Computed values

formula, symmetry, case, measured, functional, result
orthorhombic tantalum ruthenium phosphide (TaRuP), #62, "Fe_Ru defect, 1 in 8", -, r2SCAN, "cell length a 6.275 Å; unit-cell parameter b 3.695 Å; lattice parameter c 7.132 Å; doped-site bond distance d_avg, averaged over the 4 nearest neighbours 2.302 Å; change in average atomic volume -1.249 %"
Ti3AsN, Cmcm, -, -, r2SCAN, cell length a 3.251 Å; unit-cell parameter b 10.32 Å; lattice parameter c 7.927 Å
hexagonal Co-Ni-Cu compound CoNiCu2, #187, -, -, r2SCAN, cell length a 2.475 Å; lattice parameter c 16.70 Å
hexagonal MgRh6SiAs3, #187, -, -, r2SCAN, cell length a 7.218 Å; lattice parameter c 3.615 Å
antiperovskite Sc3InN, #221, "Pd_In defect, 14.3% Pd", -, r2SCAN, "cell length a 4.453 Å; doped-site bond distance d_avg, averaged over the 12 nearest neighbours 3.084 Å; change in average atomic volume -0.686 %"
In2SnBi2, C2/m, "Cd substituting for In (2-fold site), 1 in 12", -, PBEsol, "cell length a 9.467 Å; unit-cell parameter b 5.592 Å; lattice parameter c 11.42 Å; doped-site bond distance d_avg, averaged over the 2 nearest neighbours 3.007 Å; change in average atomic volume -0.458 %"
monoclinic W3Mo2S7Se3, #8, -, -, r2SCAN+D3(BJ), cell length a 24.00 Å; unit-cell parameter b 3.208 Å; lattice parameter c 7.303 Å; theoretical density 7.120 g/cm^3; mean nearest-neighbour distance 2.425 Å; conventional unit-cell parameter β 91.43 degrees
monoclinic yttrium scandium gallium nitride (Y2ScGaN4), #12, -, -, r2SCAN, cell length a 10.75 Å; unit-cell parameter b 3.270 Å; lattice parameter c 5.793 Å
monoclinic hafnium zirconium tungsten carbide (Hf2ZrW3C6), #12, -, -, r2SCAN, cell length a 16.48 Å; unit-cell parameter b 3.173 Å; lattice parameter c 5.513 Å
tetragonal Nb-V-Pt compound Nb6VPt, #139, -, -, r2SCAN, cell length a 4.596 Å; lattice parameter c 12.92 Å
tetragonal LaMn2GeSi, #107, "Re_Mn defect, 1 in 10", -, r2SCAN, "cell length a 4.205 Å; lattice parameter c 10.91 Å; doped-site bond distance d_avg, averaged over the 4 nearest neighbours 2.491 Å; change in average atomic volume 6.992 %"
trigonal calcium yttrium telluride (CaY2Te3), #164, "Se_Te defect (next to 3 Ca and 3 Y), 1 in 27", -, r2SCAN, "cell length a 4.405 Å; lattice parameter c 10.72 Å; doped-site bond distance d_avg, averaged over the 6 nearest neighbours 3.017 Å; change in average atomic volume -0.736 %"
tetragonal USiS, #129, -, "a = 3.767, c = 8.285 Å (diffraction)", PBEsol, cell length a 3.712 Å; lattice parameter c 7.832 Å
triclinic CdHg5SeTe5, #1, "Cl_Te defect (site 1 of 5), 1 in 10", -, r2SCAN, "cell length a 4.653 Å; unit-cell parameter b 7.994 Å; lattice parameter c 12.15 Å; doped-site bond distance d_avg, averaged over the 4 nearest neighbours 3.142 Å; change in average atomic volume 1.323 %"
tetragonal Sc-Ni-Ga compound ScNiGa5, #123, -, -, r2SCAN, cell length a 4.142 Å; lattice parameter c 6.516 Å
Hf3S4Te2, P3m1, "Nb substituting for Hf (site 2 of 3), 1 in 12", -, r2SCAN+D3(BJ), "cell length a 3.713 Å; lattice parameter c 18.62 Å; doped-site bond distance d_avg, averaged over the 6 nearest neighbours 2.530 Å; change in average atomic volume -1.224 %"